According to r2SCAN+rVV10, β-HgS(110) (space group F-43m) (8.3 Å film) (remark: doubtful: it includes the strain energy of another functional's geometry) has a surface energy of 0.3 J m⁻².
According to PBEsol, PbSb2O6-type SrSb2O6(10-11) (3.5 Å film) has an ionisation energy of 6.5 eV.
At the PBE level, orthorhombic perovskite CaMnO3 (remark: not the ground state) shows a highest spin magnetic moment among all atomic sites of 2.441 μ_B. When it is measured, the ordered moment is 2.6 μB (for Mn).
According to PBE+D3(BJ), a sheet of Bi2Te3 (space group R-3m) (1 layer) has an ionisation energy of 5.3 eV. Experiment gives Bi2Te3 (R-3m) an ionisation energy of 5.3 eV (photoemission threshold).
At the PBEsol level, BaAg2SnSe4 (barium silver tin selenide) (space group I222) shows an a-axis length of 7.055 Å, a b of 7.432 Å, a c-axis lattice parameter of 8.366 Å, a ρ_calc of 5.963 g/cc, a mean distance to the closest neighbouring atom of 2.648 Å and a min. internuclear distance of 2.541 Å. Experiment gives it a = 7.116, b = 7.499, c = 8.337 Å (on the paper's own axes) and a density of 5.941 g/cm³ (orthorhombic, X-ray density).
According to PBE+D3(BJ), neutral Vac_W in WS2 (tungsten sulfide) (space group P63/mmc) (under -1.5% of biaxial strain in the (0001) plane, 24-atom cell) (remark: doubtful) has a net spin magnetization integrated over the cell of 0.002 μ_B.
At the r2SCAN level, the (100) surface of PtCu6 intermetallic (space group C2/m) (12.9 Å film) (remark: doubtful: it includes the strain energy of another functional's geometry) shows a surface energy of 1.6 J m⁻².
At the PBEsol level, TaVO5 (space group P21/m) shows an atomic volume of 13 A^3/atom. As measured, TaVO5 (Pnma) has a volume of 16.19 Å³/atom (diffraction).